crystal; symmetry; theory; result; expt.
sodium vanadium oxide NaV₄O₈; Cm, no. 8; r2SCAN+U; "hull distance 47 meV/atom; density ρ 4.07 g/cm³"; -
Rb2MgHgF6; Fm-3m; hybrid DFT (HSE06); "calculated direct gap Eg^dir 5.15 eV; calculated Eg^SOC 5.04 eV; calculated minimum direct band gap with spin-orbit coupling 5.04 eV"; -
sodium uranium iodide NaUI₆; C2, no. 5; r2SCAN+U; "⟨V_Bader⟩(Na) 10.4 Å3; ⟨V_Bader⟩(U) 20.7 Å3; ⟨V_Bader⟩(I) 54.0 Å3"; -
Bi₂AlSe₄Br; C2/m, no. 12; r2SCAN+rVV10; average electron effective mass 0.31 m₀; -
La-Cu-Ag compound La₂CuAg; Pmc2₁, no. 26; DFT (r2SCAN); N(EF) 0.54 per eV per atom; -
Ru(CO)₃(BF₄)₂·3H₂O; R3̄, no. 148; r2SCAN+rVV10; mean atomic volume 10.4 Å^3/atom; volume = 11.03 Å³/atom (diffraction)
MgIn2S4; P4122; hybrid DFT (HSE06); calculated bandgap 2.05 eV; -
rubidium strontium zinc selenide Rb₂SrZn₂Se₄; C2/m, no. 12; r2SCAN+SOC; "spin-splitting energy ΔE (VB) 0.00 meV; spin-splitting parameter α of the valence band 0.00 eV Å; conduction-electron spin splitting 0.00 meV; linear spin-splitting coefficient of the conduction band 0.00 eV Å"; -
Cs2MgSe2; Ibam; r2SCAN+rVV10; "ratio of bulk modulus to shear modulus 4.26; longitudinal wave velocity 2.66 km/s; transverse sound velocity 1.13 km/s; Debye sound velocity vD 1.27 km/s; ΘD 114 K; glass limit of κ_lat 0.25 W/m-K"; -
La-Mg-Zn compound La₆MgZn₅; Immm, no. 71; DFT (r2SCAN); "unscreened Drude plasma energy 3.42 eV; minimum unscreened plasma energy over polarizations 3.18 eV; ħω of the lowest plasmon 11.54 eV; plasmonic quality factor −ε1/ε2 at 633 nm 0.19; solar absorptance of an opaque sample 37 %; luminous transmittance T_lum for a 10 nm thin film 21 %"; -
La-Ni-Ga compound La₄NiGa₁₂; Im3̄m, no. 229; DFT (r2SCAN); "Ni–Ga nearest-neighbor distance 2.58 Å; shortest Ga–Ga bond length 2.89 Å; La–Ga nearest-neighbor distance 3.13 Å"; -
Y6PtCu5; Cmmm; DFT (r2SCAN); "imaginary part of the interband dielectric function at 3 eV 6.3; imaginary part of the interband dielectric function at 5 eV 9.6"; -
MnGa; I41/amd; DFT (r2SCAN); Mn–Ga nearest-neighbor distance 2.58 Å; -
KAsP₂O₈; P3̄, no. 147; hybrid DFT (HSE06); calculated bandgap 5.48 eV; -
calcium palladium germanide CaPd₂Ge; Cmcm, no. 63; DFT (r2SCAN); formation energy from the elements -0.72 eV/atom; -
Pd-Bi compound Pd₅Bi; Cmme, no. 67; DFT (r2SCAN); "imaginary part of the interband dielectric function at 0.5 eV 93; imaginary part of the interband dielectric function at 0.75 eV 68; imaginary part of the interband dielectric function at 1 eV 52; imaginary part of the interband dielectric function at 1.25 eV 41; imaginary part of the interband dielectric function at 1.5 eV 32; imaginary part of the interband dielectric function at 2 eV 21"; -